H3Te2 [P1] / rev-vdW-DF2 / cell volume per atom 20 Å³ per atom
Sc3Ga2Al2N7 [R3m] / HSE06 hybrid DFT / me* 0.44 m₀
Zr4RhPdP2 [Pm] / HSE06 hybrid DFT / calculated band gap 0.0 eV
TaCo4Al5 [P4/mmm] / PET-OMat-S (machine-learned potential) / bulk modulus 170 GPa
Cs2Ba2STe2 [C2/m] / HSE06 hybrid DFT / me* 0.28 m₀
HfNiGeSi [P4/nmm] / OFR2 / cell volume per atom 15 Å³ per atom
FeCo2Ni2 [R3m] / MACE-MPA-0 (machine-learned potential) / C44 74.00 GPa / Poisson's ratio (Voigt–Reuss–Hill average) 0.300 / longitudinal wave velocity of the polycrystalline aggregate 5.861 km/s / S-wave velocity of the polycrystalline material 3.134 km/s / Debye temperature from elastic wave velocities 466.3 K
MgAl2O4 spinel, biaxially strained by -1.5% in the (110) plane / DFT (PBEsol) / cell volume per atom 9 Å³ per atom; vs observed: unstrained MgAl2O4 (Fd-3m): volume 9.45 Å³/atom (diffraction)
TiMo2Si3C6 [P3m1] / PET-OMat-S (machine-learned potential) / GH 66.31 GPa / isotropic Young's modulus in the Voigt–Reuss–Hill (VRH) scheme 178.2 GPa / C11 299.8 GPa / C12 114.8 GPa / C13 130.1 GPa / C33 379.4 GPa
Pd6NiBi [P4/mmm] / HSE06 hybrid DFT (remark: doubtful: it includes the strain energy of another functional's geometry) / formation energy -0.3 eV/atom
VPt2S6 [R-3], AFM stacking of FM (10-10) layers / r2SCAN+rVV10 / largest atomic spin magnetic moment 1.184 μB
CsRbWO4 [I-4], constrained to the CsRbOsO4 lattice / r2SCAN+rVV10 / me* 0.66 m₀
Ti5Al3 [I4/mcm] / PET-OMat-S (machine-learned potential) (remark: without LO-TO splitting) / highest optical phonon frequency at Γ 488 cm-1
Mn3Pt2Fe3 [R-3m], P = 3 GPa / r2SCAN meta-GGA (remark: not the ground state) / electronic density of states near the Fermi level (within about 0.2 eV) 0.479 states/eV per atom / spin polarization near EF -46.57 % / largest atomic spin magnetic moment 3.630 μB
Ti2VReS8 [Imm2] / r2SCAN+D3(BJ) (remark: without LO-TO splitting) / highest optical phonon frequency at Γ 456 cm-1
PbSi5Ge6 [P3m1], P = 0.5 GPa / DFT (PBEsol) / cell volume per atom 23 Å³ per atom
Cu3In2Bi [Amm2], P = 5 GPa / r2SCAN meta-GGA / a 4.151 Å / unit cell dimension b 4.158 Å / cell length c 12.71 Å / crystal density 9.524 g cm⁻³ / average nearest-neighbor distance 2.622 Å / shortest center-to-vertex distance in the Bi coordination polyhedron 2.822 Å
K2Se5 [C2/m] / r2SCAN meta-GGA / calculated minimum direct band gap 1.324 eV
Nb2Co [P-3m1], -1% biaxial strain in the (0001) plane / SevenNet-0 (machine-learned potential) / strain-induced change in total energy 1.788 meV atom⁻¹ / mean in-plane stress (negative in compression) -1.861 GPa
cinnabar-type HgSe [P3221], strained +3.6% in shear between [11-20] and [1-100] / HSE06+D3(BJ) / calculated minimum direct band gap 1.489 eV / harmonic average of the effective mass of holes over crystal directions 0.750 m₀ / median photon energy hν for optical transitions 4.244 eV; vs observed: unstrained HgSe (F-43m): band gap 0.0 eV (zero-gap material); unstrained HgSe (zinc blende, F-43m): hole mass 0.78 m_e (single value)
WMoO6 [R3m] / mTASK (remark: doubtful) / harmonic average of the effective mass of holes over crystal directions 1.644 m₀
MnAgCuAl [F-43m], biaxially strained by -1% in the (001) plane / DFT (PBEsol) / cell volume per atom 14 Å³ per atom
C10H9BrClNO2 [P21] / DFT-LDA / calculated band gap 3.8 eV
Ga3BN2Sb2 [Pm] / r2SCAN+D3(BJ) / formation energy -0.1 eV/atom